Mo2BC in Cmcm by MS2 -> a 3.088 Å, lattice parameter b 17.406 Å, lattice constant c 3.051 Å
β-PdH by r2SCAN+rVV10 -> a 4.085 Å; vs experiment: a = 4.09 Å
α-Ti by r2SCAN -> a 2.936 Å, lattice constant c 4.638 Å; vs experiment: a = 2.95, c = 4.688 Å (A3 (hcp))
β-Pt3Nb by OFR2 -> a 4.880 Å, lattice parameter b 5.548 Å, lattice constant c 9.304 Å, β angle 100.68 degrees; vs experiment: b = 5.537 Å (on the paper's own axes)